First-principles data

Formula & Symmetry & Functional & Result & measured \\
\hline
HfTe$_4$Cl$_6$ & P-1 & r²SCAN+rVV10 & volume 30.5 Å³/atom & volume = 30.88 Å³/atom (diffraction) \\
CsBeScTe$_3$ & Cmcm & r²SCAN+rVV10 shifted to the HSE06 gap & refractive index at long wavelengths 2.60; electronic permittivity 6.77; refractive index at 589 nm 2.98; birefringence at long wavelengths 0.267; birefringence at 589 nm 0.490; onset of direct absorption at 1 per μm 1.72 eV & - \\
KCoMnCl5 & C2/c & HSE06 & sizes of the largest moments within atomic spheres (Mn) 4.43 μB; sizes of the largest moments within atomic spheres (Co) 2.60 μB & - \\
ordered FeAs$_{0.5}$P$_{1.5}$ & Pm & HSE06 & calculated least direct gap 1.85 eV; calculated band gap with spin-orbit coupling 1.30 eV & - \\